DFT results

| Formula | Space group | Case | lab value | Functional | Remark | Result |
|---|---|---|---|---|---|---|
| Cd3ZnS2Se2 | Pm | -1.2% biaxial strain in the (001) plane | - | GGA-PBEsol | - | hole eff. mass (directional harmonic avg.) 0.216 m0; strain energy Es 2.576 meV atom⁻¹; average in-plane stress (tensile positive) -1.227 GPa |
| SrAl2SnO6 | Imm2 | - | - | GGA-PBE | - | hole eff. mass (directional harmonic avg.) 1.351 m0 |
| In3Ga2Al2P7 | R3m | +2.4% equibiaxial strain in (10-10), other strain components zero | - | LDA | - | hole eff. mass (directional harmonic avg.) 0.192 m0; strain energy Es 14.20 meV atom⁻¹; average in-plane stress (tensile positive) 4.173 GPa |
| Li4AgCl5 | R-3m | +2% uniaxial strain along [11-20] | - | LDA | doubtful | hole eff. mass (directional harmonic avg.) 2.268 m0 |
| Mg2ZnO3 | P-3m1 | - | - | LDA | - | hole eff. mass (directional harmonic avg.) 1.068 m0 |
| GaTe | - | sheet, cell parameters taken from GaSe | - | GGA-PBE | - | hole eff. mass (directional harmonic avg.) 0.173 m0 |
| Li5SbO | F-43m | cell parameters taken from Li5BiO | - | GGA-PBEsol | - | hole eff. mass (directional harmonic avg.) 0.242 m0 |
| Y2GaInN4 | I-4m2 | on the lattice of Y2ScInN4 | - | AM05 | doubtful | hole eff. mass (directional harmonic avg.) 0.391 m0 |
| Sn2Pt2S7Se | Cm | under uniaxial strain of +3% in the [100] direction, other dimensions fixed | - | PBE+D3(BJ) | - | hole eff. mass (directional harmonic avg.) 0.677 m0; strain energy Es 1.828 meV atom⁻¹; uniaxial stress (tension positive) 0.970 GPa |
| CdMgSn2O6 | R3 | biaxially strained by +2.4% in the (11-20) plane | - | r2SCAN+D3(BJ) | - | hole eff. mass (directional harmonic avg.) 2.186 m0 |
| La2YLuO6 | P3m1 | - | - | SCAN | doubtful | hole eff. mass (directional harmonic avg.) 1.293 m0 |
| HfZr3O8 | C222 | +3% equibiaxial strain in (100), other strain components zero | - | LDA | doubtful | hole eff. mass (directional harmonic avg.) 1.248 m0 |
| In3GaSe3S | - | sheet | - | GGA-PBEsol | doubtful | hole eff. mass (directional harmonic avg.) 7.500 m0 |
| Sr2BiTaO6 | Pmm2 | - | - | GGA-PBEsol | doubtful | hole eff. mass (directional harmonic avg.) 1.107 m0 |
| CdZn4Se5 | I-4m2 | biaxially strained by +2.4% in the (001) plane | - | GGA-PBE | - | hole eff. mass (directional harmonic avg.) 0.194 m0; strain energy Es 5.185 meV atom⁻¹; average in-plane stress (tensile positive) 1.460 GPa |
| AlBNAs | P-6m2 | - | - | r2SCAN+D3(BJ)-ATM | doubtful: it relaxed to a cell whose proportions differ from the given one's by over 8% | hole eff. mass (directional harmonic avg.) 0.163 m0 |
| Cd7ZnS8 | P3m1 | +1.6% equibiaxial strain in (11-20), other strain components zero | - | LDA | - | hole eff. mass (directional harmonic avg.) 0.289 m0; strain energy Es 5.460 meV atom⁻¹; average in-plane stress (tensile positive) 2.236 GPa |
| Ga3AlN4 | Pm | pressure: 16 GPa | - | GGA-PBE | - | hole eff. mass (directional harmonic avg.) 0.616 m0 |
| PbSO4 | Pmn21 | - | - | GGA-PBEsol | doubtful | hole eff. mass (directional harmonic avg.) 0.722 m0 |
| Sr2HfTiO6 | P4/mmm | - | - | GGA-PBEsol | doubtful | hole eff. mass (directional harmonic avg.) 1.293 m0 |
| Ba4PdO6 | R-3c | biaxially strained by +1.6% in the (10-10) plane | - | LAK | - | hole eff. mass (directional harmonic avg.) 1.511 m0; strain energy Es 3.668 meV atom⁻¹; average in-plane stress (tensile positive) 2.220 GPa |
| BaLa3As3S | P-6m2 | - | - | RPBE | - | hole eff. mass (directional harmonic avg.) 0.366 m0 |
| AuCu2Cl3 | Cmc21 | - | - | GGA-PBEsol | - | hole eff. mass (directional harmonic avg.) 1.770 m0 |
| Cd2ZnSeTe2 | P3m1 | - | - | GGA-PBEsol | - | hole eff. mass (directional harmonic avg.) 0.140 m0; G_Hill 17.04 GPa; Young's modulus (Voigt–Reuss–Hill average) 45.63 GPa; elastic stiffness constant C11 73.51 GPa; elastic stiffness constant C12 34.73 GPa |
| wurtzite CdSe | P63mc | - | hole mass = 0.6 m_e (density-of-states), shear modulus = 15.3 GPa, Young's modulus = 42.17 GPa (polycrystal, 295 K, from pulse-echo speeds of sound), C11 = 74 GPa (hexagonal, class 6mm), C12 = 45.2 GPa (hexagonal, single crystal, constant electric field) | GGA-PBEsol | - | hole eff. mass (directional harmonic avg.) 0.167 m0; G_Hill 15.16 GPa; Young's modulus (Voigt–Reuss–Hill average) 41.50 GPa; elastic stiffness constant C11 74.10 GPa; elastic stiffness constant C12 45.21 GPa |
| Ge4SSe3 | P-1 | - | - | rev-vdW-DF2 | - | hole eff. mass (directional harmonic avg.) 0.425 m0; energy per atom referenced to the Pm atomic arrangement -0.653 meV atom⁻¹ |
| ZnSnF6 | Pm | -1% biaxial strain in the (100) plane | - | revPBE+D3 | doubtful | hole eff. mass (directional harmonic avg.) 8.001 m0 |
| SnGeSi2O8 | C2 | - | - | MS2 | doubtful | hole eff. mass (directional harmonic avg.) 3.402 m0 |
| HfTiSi2O8 | I-4m2 | - | - | GGA-PBE | - | hole eff. mass (directional harmonic avg.) 2.189 m0 |
| W3MoS5Se3 | Pm | - | - | GLLB-SC | - | hole eff. mass (directional harmonic avg.) 0.834 m0 |
| NaLiBa2Bi2 | P-62m | - | - | PBE+D3(BJ) | - | hole eff. mass (directional harmonic avg.) 0.149 m0 |
| PbSrSb4O12 | P-31m | - | - | vdW-DF-C09 | doubtful | hole eff. mass (directional harmonic avg.) 3.323 m0 |